Simulation summary

Task: estimate the MS-B86bl result for BeZn$_{3}$Se$_{4}$ (P$\bar{4}$3m, cubic) (uniaxial strain ∥ [001]: +3%, transverse dimensions constant).
Answer: electron effective mass 0.14 electron masses

Q: What does r2SCAN give for In$_{4}$GaSb$_{2}$As$_{3}$ (Cm, monoclinic) (biaxially strained by -0.5% in the (100) plane)?
A: The volume is 29.6 Å³ per atom.

Task: estimate the SevenNet-0 (machine-learned potential) result for RhNiTi$_{2}$Al$_{4}$ (Imm2, orthorhombic) (remark: doubtful: it relaxed to a cell whose proportions differ from the given one's by over 8%; without LO-TO splitting).
Answer: highest zone-center phonon 366 cm⁻¹

Q: What does PBEsol give for MnFe$_{2}$Al (I4/mmm, tetragonal) (remark: doubtful)?
A: The formation energy is -0.21 eV per atom.

Task: estimate the PET-OMat-S (machine-learned potential) result for TiCo$_{2}$Si$_{6}$ (P$\bar{3}$m1, trigonal) (biaxially strained by -3% in the (11$\bar{2}$0) plane).
Answer: energy relative to the unstrained cell 17.81 meV/atom and mean in-plane stress, positive in tension -7.000 GPa

Task: estimate the MACE-MPA-0 (machine-learned potential) result for TaCoPtAl$_{5}$ (Pmm2, orthorhombic) (in the TaCoNiAl$_{5}$ lattice).
Answer: bulk modulus 197 GPa

Task: estimate the LDA result for As2Sb2Se3Te3 (P2/m).
Answer: formation energy -0.10 eV per atom

Q: What does RPA@r2SCAN give for CO2 (P42/mnm) (at 6 GPa)?
A: The enthalpy relative to the Cmce structure is -0.690 meV/atom.

Q: What does r2SCAN give for CrGa$_{2}$Bi$_{2}$ (Ibam, orthorhombic) (remark: doubtful: it includes the strain energy of another functional's geometry)?
A: The formation energy is 0.10 eV per atom.

Q: What does r2SCAN+rVV10 give for Ag$_{2}$RuBr$_{6}$ (R$\bar{3}$, rhombohedral)?
A: The magnetic moment is 0.22 μB per atom.

Q: What does PBEsol give for Zr2CoZn (P4/mmm) (remark: not the ground state; doubtful)?
A: The formation energy is -0.28 eV per atom.

Q: What does PBEsol give for YPd$_{5}$Se (P4/mmm, tetragonal) (uniaxial strain ∥ [001]: +1.5%)?
A: The calculated band gap is 0.00 eV.

Task: estimate the vdW-DF2 result for Ni$_{5}$CuGa$_{4}$ (P4/mmm, tetragonal).
Answer: density of states within about 0.2 eV of the Fermi level 0.470 states/eV per atom

Task: estimate the rev-vdW-DF2 result for TaTi$_{2}$S$_{2}$Se$_{4}$ (P3m1, trigonal).
Answer: volume 21.5 Å³ per atom

Measurements on CdTiO3 (Pna21) find a volume of 11.03 Å³/atom (diffraction).
Task: estimate the PET-OMAD-S (machine-learned potential) result for orthorhombic perovskite cadmium titanate (Pnma, orthorhombic).
Answer: volume 10.9 Å³ per atom

Task: estimate the HSE06 result for NaMg$_{4}$PAs$_{2}$ (P4/mmm, tetragonal) (remark: without LO-TO splitting).
Answer: highest zone-center phonon 332 cm⁻¹

Q: What does DD-r2SCANH give for Ba$_{4}$SiGe$_{3}$N$_{8}$ (P$\bar{4}$, tetragonal)?
A: The calculated smallest direct gap is 4.278 eV.

Task: estimate the HSE06 result for Ag$_{2}$MgCl$_{2}$I$_{2}$ (I4/mmm, tetragonal) (under 1.5 GPa).
Answer: calculated smallest direct gap 3.375 eV

Task: estimate the r2SCAN result for PbSn5Se6 (C2/m).
Answer: density 6.382 g/cm³, mean distance to the nearest neighbour 2.993 Å, lattice constant a 7.411 Å, lattice constant b 12.82 Å, lattice constant c 7.404 Å and β of the conventional cell 109.5 °

Q: What does Stillinger-Weber (force field) give for Cd$_{7}$ZnS$_{7}$Se (R3m, rhombohedral)?
A: The volume is 24.6 Å³ per atom.

Task: estimate the HSE06+D3 result for SiCl4 (I-43m) (at 2 GPa).
Answer: volume 27.9 Å³ per atom

Task: estimate the LDA result for MnSiAl$_{2}$ (I4/mmm, tetragonal) (remark: doubtful).
Answer: bulk modulus 115 GPa

Q: What does rSCAN give for YFeO$_{3}$ (yttrium orthoferrite) (R$\bar{3}$c, rhombohedral)?
A: The density of states within about 0.2 eV of the Fermi level is 0.148 states/eV per atom, the spin polarisation near the Fermi level is -13.36 % and the largest spin moment on one atom is 4.140 μB.

Task: estimate the r2SCAN+D3(BJ)-ATM result for Nb2MoGe2 (P4/mbm).
Answer: volume 16.1 Å³ per atom

Task: estimate the SevenNet-l3i5 (machine-learned potential) result for InAl$_{4}$PSb$_{4}$ (I$\bar{4}$, tetragonal).
Answer: volume 29.2 Å³ per atom

Q: What does HSE06 give for AgIn4AlSe8 (P-42m) (remark: doubtful)?
A: The hole mass (harmonic mean over directions) is 0.989 m_e.

Q: What does SevenNet-0 (machine-learned potential) give for TiCu$_{3}$Al$_{2}$ (P6$_{3}$/mmc, hexagonal) (remark: without LO-TO splitting)?
A: The highest zone-center phonon is 312 cm⁻¹.

In the lab, CdO (Fm-3m) shows a bulk modulus of 147 GPa (powder, high-pressure X-ray diffraction).
Task: estimate the SevenNet-l3i5 (machine-learned potential) result for wurtzite cadmium oxide (wurtzite-type initial configuration).
Answer: bulk modulus 99 GPa

Task: estimate the PBEsol result for eitelite Na$_{2}$MgC$_{2}$O$_{6}$.
Answer: formation energy -1.96 eV per atom

Task: estimate the SevenNet-l3i5 (machine-learned potential) result for LaY$_{2}$Fe$_{9}$ (R$\bar{3}$m, rhombohedral).
Answer: formation energy -0.10 eV per atom

Q: What does PBEsol+DMFT give for BaSrCrSnO$_{6}$ (F$\bar{4}$3m, cubic) (biaxially strained by +1.5% in the (001) plane)?
A: The largest lasting moment of a d shell in the paramagnet is 1.989 μB and the largest instantaneous moment of a d shell is 2.324 μB.

Task: estimate the HSE06 result for RbPbGeO$_{3}$F (P$\bar{6}$m2, hexagonal).
Answer: calculated band gap 4.11 eV